compound, symmetry, case, experiment, functional, remark, top optical phonon [cm⁻¹]
Cd3MgS4, #215, -, -, r²SCAN, without LO-TO splitting, 332
SnZn4Se5, I-4m2, -, -, r²SCAN, without LO-TO splitting, 231
CdZn3STe3, R3m, -, -, LDA, without LO-TO splitting, 267
K3ZnF6, P-1, +3% biaxial strain in the (001) plane, -, r²SCAN, without LO-TO splitting, 455
PbZr3Sr4O12, #229, in the unit cell of Ba4Zr3PbO12, -, r²SCAN, without LO-TO splitting, 767
CdCu2SiSeTe3, #8, -1% [100] uniaxial strain, -, r²SCAN, without LO-TO splitting, 369
ZrZnAl2, P4/mmm, on the lattice of ZrAuAl2, -, HSE, without LO-TO splitting, 312
BiNa7O6, #146, -, -, GGA-PBEsol, without LO-TO splitting, 525
MgGeP2, I-42d, +0.8% uniaxial strain along [001], -, r2SCAN+D3(BJ), without LO-TO splitting, 397
InZr2N, #160, -, -, HSE, without LO-TO splitting, 520
GaKSe2, #15, "+2.4% biaxial strain parallel to (001), zero out-of-plane strain", -, GGA-PBEsol, without LO-TO splitting, 278
CdNaRbF6, #149, shear strain of +4.5% between the [11-20] and [0001] directions, -, r²SCAN, without LO-TO splitting, 458
ZnS, #156, "(10-10) biaxial strain, ε = +2%", "unstrained ZnS (F-43m): highest zone-centre phonon = 278 cm⁻¹ (at 16 K, by Raman scattering)", PET-MAD-S 1.6 (machine-learned potential), without LO-TO splitting, 332
IrAgLi2Cl6, #164, -, -, GGA-PBEsol, without LO-TO splitting, 340
Rb2YbCl4, I4/mmm, -, -, GGA-PBEsol, without LO-TO splitting, 261
SnKH, #40, "-3% biaxial strain parallel to (001), zero out-of-plane strain", -, HSE, without LO-TO splitting, 1566
ZnAgNiY, #160, -, -, r²SCAN, without LO-TO splitting, 209
ZnCd3Se3Te, #8, "[100] axis strained by +1.5%, remaining dimensions unchanged", -, Stillinger-Weber (force field), without LO-TO splitting, 294
InPS2Se2, P1, -, -, GGA-PBEsol, without LO-TO splitting, 519
GaRuMg2, #44, -, -, GGA-PBEsol, without LO-TO splitting, 330
MgIn2GeN4, I-42m, -, -, PET-OMat-S (machine-learned potential), without LO-TO splitting, 650
Ni2PdIn, P4/mmm, -, -, HSE12s, doubtful; without LO-TO splitting, 195
Au3CuY2Mg2, #107, -, -, GGA-PBEsol, without LO-TO splitting, 243
SnPt2Sr2, #71, -, -, GGA-PBEsol, without LO-TO splitting, 174